Simulation summary

1. trigonal AlY$_2$LuO$_6$ (space group No. 156): hybrid DFT (HSE06) calculated band-gap energy 4.8 eV
2. C54 titanium disilicide (space group No. 70), +1.2% uniaxial strain along [001]: DFT-PBEsol density of electronic states g(E) within roughly 0.2 eV on either side of the Fermi level 0.378 states/eV per atom, direction-averaged Drude plasma frequency 5.120 eV, ρ × λ (directional average) 11.99 10⁻¹⁶ Ω m², applied uniaxial stress (σ > 0 for tension) 4.561 GPa [measured: unstrained TiSi2 (Fddd): plasma energy 4.2 eV (optical)]
3. HfTiTaPd (space group P4mm): SevenNet-0 (machine-learned potential) (remark: doubtful: it relaxed to a cell whose proportions differ from the given one's by over 8%) compression modulus 159 GPa
4. cubic Laves phase LuIr$_2$: WC cell volume per atom 17 Å^3/atom [measured: volume 17.18 Å³/atom (diffraction)]
5. tetragonal Mg$_5$CdZn$_4$Sn$_2$ (space group No. 139): r²SCAN+rVV10 (remark: doubtful: the cell and its end members may not have kept one structure) enthalpy of mixing ΔH$_{mix}$ from the P4/mmm end members Mg$_3$Zn$_2$Sn and Cd$_3$Zn$_2$Sn 2.575 meV/atom
6. tetragonal Mg$_3$RhCu$_2$ (space group No. 123): hybrid DFT (HSE06) calculated band-gap energy 0.0 eV
7. tetragonal Zn$_4$SSe$_2$Te (space group No. 121), -2% uniaxial strain along [001]: DFT (LDA) strain-induced change in total energy 1.560 meV/atom, applied uniaxial stress (σ > 0 for tension) -1.018 GPa
8. monoclinic Sc$_2$ZnSnN$_4$ (space group No. 6): DFT-PBEsol (remark: doubtful) mean clamped-ion dielectric constant 7.203, static refractive index n(0) averaged over directions 2.684